DFT results

Compound	Symmetry	System	Functional	Remark	Result	experiment
AlBaGeH	P3m1	under an applied pressure of 8 GPa	PET-MAD-S 1.6 (machine-learned potential)	without LO-TO splitting	highest Γ-point phonon frequency 1375 cm^-1	AlBaGeH (P3m1) at ambient pressure: highest zone-centre phonon 1250 cm⁻¹ (powder, infrared and inelastic neutron scattering)
AlCu	Pmmn	in the AgAl lattice	PBE+rVV10L	-	average DOS within approximately ±0.2 eV of the Fermi level 0.352 states/eV per atom; mean carrier speed at the Fermi energy 7.823 10⁵ m/s	-
CaZn2P2	P-3m1	-	r2SCAN+D3(BJ)	-	direction-averaged hole mass mh (harmonic mean) 0.243 m_e	-
YLi2B2C	I4/mmm	-	PET-OMat-S (machine-learned potential)	-	lowest optical-branch frequency at the BZ center (negative for an imaginary mode) 110.3 cm^-1	-
ordered In₀.₅Al₀.₅P	P4̄m2	(100) biaxial strain, ε∥ = +2.4%, ε⊥ = 0	PBE+D3(BJ)	-	computed band-gap energy 1.43 eV	In0.5Al0.5P (alloy, F-43m): smallest direct gap 2.61 eV (film, 6e+17 carriers per cm³, p-type cladding layer in laser structure, photoreflectance)
ordered Cd₀.₅Hg₀.₅S	P4̄m2	-	PET-OMAD-S (machine-learned potential)	-	incompressibility 59 GPa	-
hexagonal InGaO3	P63/mmc	-0.8% uniaxial strain along [0001]	DFT (PBEsol)	-	lowest optical-branch frequency at the BZ center (negative for an imaginary mode) 82.82 cm^-1; isotropic average of the lattice thermal conductivity tensor at 300 K 21.73 W/mK; κL perpendicular to c at 300 K 22.09 W/mK; lattice thermal conductivity κL along c at 300 K 21.02 W/mK; lattice thermal conductivity (κxx + κyy + κzz)/3 at 300 K with one isotope per element 21.82 W/mK	-
zinc telluride	-	-	PBE0	-	computed minimum vertical band gap 2.904 eV	band gap 2.3 eV (bulk)
CN₂NbZr₂	P3m1	-	LDA (VWN)	-	computed band-gap energy 0.00 eV	-
CsCl-type lithium iodide	-	-	PBEsol+SOC	doubtful: it includes the strain energy of another functional's geometry	formation energy -1.09 eV per atom	LiI (NaCl type, Fm-3m): formation enthalpy -64.6 kcal/mol (298 K)
PbSb2O6	P-31m	-	PET-OMAD-S (machine-learned potential)	-	polycrystalline shear modulus in the Voigt-Reuss-Hill approximation 42.57 GPa; isotropic Young's modulus in the Voigt–Reuss–Hill (VRH) scheme 111.4 GPa; elastic tensor component C11 214.6 GPa; elastic tensor component C12 108.0 GPa; elastic tensor component C13 56.41 GPa; elastic tensor component C33 97.60 GPa	-
aluminium antimonide	-	uniaxial strain ∥ [001]: +3%	GW (G₀W₀@PBE)	-	computed minimum vertical band gap 2.160 eV	unstrained AlSb (F-43m): smallest direct gap 2.22 eV (300 K, optical)
InPd₂Sb	P6̄m2	-	DFT (PBEsol)	-	mean ρ0 × λ over crystal directions 10.08 10⁻¹⁶ Ω m²; product of resistivity and electron mean free path in the ab plane 8.181 10⁻¹⁶ Ω m²; product of resistivity and electron mean free path along the c direction 18.78 10⁻¹⁶ Ω m²; VRH Poisson's ratio 0.386	-
Ni₂Ta	I4/mmm	-	DFT (PBE)	-	average DOS within approximately ±0.2 eV of the Fermi level 0.448 states/eV per atom; mean carrier speed at the Fermi energy 4.100 10⁵ m/s	-
galena (lead monosulfide)	-	-1.5% (111) biaxial strain	DFT (PBEsol)	-	average volume per atom 25.3 Å3/atom	unstrained PbS (Fm-3m): volume 25.91 Å³/atom (150 K, diffraction)
Cu2RhAg	P3m1	-	r2SCAN meta-GGA	-	elastic tensor component C13 105.4 GPa; elastic tensor component C33 256.8 GPa; elastic tensor component C44 39.93 GPa; Drude plasma energy ħω_p averaged over directions 6.554 eV; intraband plasma frequency ωp (E ∥ ab) 7.121 eV; free-carrier plasma energy in the c direction 5.237 eV	-
osmium	P6₃/mmc	-	PET-OMAD-S (machine-learned potential)	-	elastic tensor component C44 212.4 GPa; VRH Poisson's ratio 0.243; isotropic aggregate VP 5.552 km/s; polycrystalline shear wave velocity 3.235 km/s; Debye temperature from elastic wave velocities 444.6 K	C44 270 GPa (single crystal), Poisson's ratio 0.25 (hcp, 298 K, annealed), longitudinal speed of sound 5750 m/s (polycrystal, 293 K), transverse speed of sound 3340 m/s (hcp), Debye temperature 500 K (0 K)
zinc monoselenide	-	-	DFT (PBE)	-	VRH Poisson's ratio 0.294; isotropic aggregate VP 4.274 km/s; polycrystalline shear wave velocity 2.308 km/s; Debye temperature from elastic wave velocities 267.3 K	Poisson's ratio 0.28 (zinc blende), longitudinal speed of sound 4.37 km/s, transverse speed of sound 2.46 km/s, Debye temperature 276 K (calorimetric, T→0 limit from published cryogenic heat capacities)
rocksalt zirconium(III) nitride	-	under an applied pressure of 2.5 GPa	r2SCAN meta-GGA	-	dimensionless electron–phonon coupling λel-ph 0.831; conduction-electron mean free path at 300 K 4.939 nm	ZrN (Fm-3m) at ambient pressure: electron–phonon coupling constant 0.6266 (by McMillan's formula)
AgLaPb₂	P4/nmm	in the LaAgSb₂ lattice	DFT (PBEsol)	-	average nearest-neighbor distance ⟨dNN⟩ 3.019 Å; average distance from the Pb site to the atoms in its nearest-neighbour shell 3.157 Å	-
Al₂NiRh	P4/mmm	-	DFT-LDA	-	formation energy -0.91 eV per atom	-
ordered In₀.₂₅Ga₀.₇₅P	P4̄m2	-	GW (G₀W₀@PBE)	-	computed band-gap energy 1.99 eV	-
lanthanum oxytelluride	I4/mmm	+1.5% (001) biaxial strain	DFT (PBEsol)	-	computed minimum vertical band gap 2.192 eV	-
MgGeN2	P3m1	-	r2SCAN meta-GGA	-	average volume per atom 11.9 Å3/atom	-